Simulation summary

CaCr$_2$SiO$_6$ [C2] by PBE+U -> net magnetization 0.60 μB per atom
BaSrMn$_2$O$_6$ [P-6m2], magnetic ordering: ferromagnetic by SCAN -> net magnetization 0.60 μB per atom
Fe7Si4 [P-6m2], on the lattice of Fe7Ge4 by GGA-PBE -> net magnetization 1.12 μB per atom
CrMnB$_8$ [C2/m], +1.5% isotropic strain within the (001) plane by LDA -> net magnetization 0.05 μB per atom
MoTeSe, freestanding sheet, lattice parameters set to SnTeSe values by GGA-PBE -> net magnetization 0.63 μB per atom
Zr$_2$CrB$_2$ [P4/mbm], +3% isotropic strain within the (001) plane by PW91 (remark: not the ground state) -> net magnetization 0.23 μB per atom
CoCu$_2$Al$_2$ [R3m] by LDA (VWN) -> net magnetization 0.16 μB per atom
Mn$_4$PtO$_5$ [P2/m] by PBE+U -> net magnetization 0.01 μB per atom
Fe$_3$Ni$_3$Si$_2$ [Pmmm], +2% isotropic strain within the (100) plane by LDA -> net magnetization 0.77 μB per atom
BaNi$_2$Ga$_2$O$_7$ [C2/c] by PBE+U -> net magnetization 0.00 μB per atom
Tl$_2$V$_4$O$_9$ [C2/m] by r²SCAN -> net magnetization 0.27 μB per atom
Li$_2$MgMn$_3$O$_8$ [R-3m] by rSCAN -> net magnetization 0.64 μB per atom; vs lab value: Li2MgMn3O8 (P4332): net moment = 0.643 μB/atom (roughly, at 1.8 K, by magnetisation measurements, on a polycrystal)
monoclinic InVS2Se2 [Cm] by LDA -> net magnetization 0.32 μB per atom
VSnSe$_4$ [P-3m1] by LDA -> net magnetization 0.18 μB per atom
NbMoV$_2$Se$_8$ [Pmmm] by r²SCAN (remark: doubtful) -> net magnetization 0.32 μB per atom
Mn2NiP2O8 [P21/c] by r²SCAN -> net magnetization 0.61 μB per atom
MnVN$_2$Br$_2$ [P-6m2], +1.5% biaxial (0001) strain at constant perpendicular cell length by rev-vdW-DF2 -> net magnetization 0.89 μB per atom
Ni by GGA-PBE -> net magnetization 0.63 μB per atom; vs lab value: saturation moment per atom = 0.6 μB (bulk value)
BaNiGe [Pnma] by GGA-PBE -> net magnetization 0.00 μB per atom
FePd$_3$ [Pm-3m], lattice parameters set to FeCo$_3$ values by optB88-vdW -> net magnetization 0.96 μB per atom; vs lab value: unstrained FePd3 (Cu3Au type, Pm-3m): saturation moment per atom = 1.09 μB (0 K, ordered state)
CuVSSe [Pmm2] by RPBE -> net magnetization 0.50 μB per atom
MnCd$_2$S$_3$ [I-4m2], lattice parameters set to MnHg$_2$S$_3$ values by HSE -> net magnetization 0.00 μB per atom
La$_2$Ru$_3$Fe$_3$Si$_4$ [P2/m] by revPBE+U -> net magnetization 0.34 μB per atom
RuCoSn2 [P21] by GGA-PBE -> net magnetization 0.26 μB per atom
Mn$_2$FeCo [Immm], +2.4% isotropic strain within the (001) plane by GGA-PBEsol (remark: doubtful) -> net magnetization 1.70 μB per atom
L12 PtNi$_3$ [Pm-3m], lattice parameters set to PtCu$_3$ values by PW91 -> net magnetization 0.64 μB per atom; vs lab value: unstrained PtNi3 (Cu3Au type (L1_2), ordered, Pm-3m): saturation moment per atom = 0.38 μB (annealed, ordered; extrapolated to 0 K)
CdCrMnO$_4$ [C2/c], sheared by +3.6% between the [100] and [010] axes by AM05 -> net magnetization 0.00 μB per atom
Co$_3$NiB$_2$ [Fmm2], +1.5% strain applied along the [010] axis by GGA-PBEsol -> net magnetization 0.45 μB per atom
Sb2RuAlO6 [C2/m] by GGA-PBEsol -> net magnetization 0.06 μB per atom
SrMnV$_2$O$_8$ [P2$_1$/m] by r²SCAN -> net magnetization 0.25 μB per atom
TiCo [Pm-3m], +1.5% isotropic strain within the (001) plane by LDA (remark: doubtful) -> net magnetization 0.00 μB per atom
Fe4Co5Pt [Cmmm] by GGA-PBE -> net magnetization 1.94 μB per atom